crystal & space group & system & theory & remark & result & experiment \\
\hline
RuN₃O₃I & P6₃mc, #186 & - & r2SCAN+D3(BJ) & doubtful & direction-averaged hole mass mh (harmonic mean) 3.461 mₑ & - \\
Ba3SiS4O & R3m & at 0.5 GPa & DFT-HSE06 & - & dilatation ΔV/V -1.207 % & - \\
BaPd2S4 & P21/m & +1.6% biaxial strain in the (001) plane & DFT-PBEsol & - & electron effective mass 1.17 mₑ & - \\
calcium metaniobate & C2/m, #12 & - & DFT-r2SCAN & - & volume 14 Å^3/atom & CaNb2O6 (Pbcn): volume = 12.41 Å³/atom (diffraction) \\
Cd2Zn3S2Te3 & R3m & -2% biaxial strain in the (0001) plane & DFT-r2SCAN & - & volume 27 Å^3/atom & - \\
Al2SeSCl2 & Pm & +2.4% uniaxial strain along [010] & QSGW & - & computed bandgap 6.1 eV & - \\
In₂AlP₃ & I4/mmm, #139 & - & HISS+SOC & - & computed bandgap 0.0 eV & - \\
Co₃GaAl₂ & I4/mmm, #139 & I4/mmm order with 67% unlike pairs & DFT-PBEsol & - & computed bandgap 0.0 eV & - \\
W₅Co & Cmmm, #65 & -1.5% uniaxial strain along [100] & PBEsol+DMFT & - & max. long-lived d moment (PM state) 1.041 Bohr magnetons; maximum instantaneous local moment of a d shell 1.670 Bohr magnetons; QP mass enhancement 2.143 & - \\
titanium dioxide & P6₃/mmc, #194 & - & G0W0+BSE & - & binding energy Eb of the lowest-energy direct exciton 1.073 eV; optical gap (lowest bright exciton) 4.655 eV; refractive index n at 589 nm with electron-hole interaction 1.868 & TiO2 (P42/mnm): exciton binding = 0.004 eV (by wavelength-modulated optical absorption, on a single crystal); TiO2 (anatase, I41/amd): refractive index = 2.55 (visible) \\
CuAgSn & R3̄m, #166 & - & SOGGA11 & - & formation energy from the elements 0.0 eV per atom & - \\
Li2SnSe2Te & Cmc21 & at 0.5 GPa & r2SCANh & - & computed Eg (direct) 2.682 eV & - \\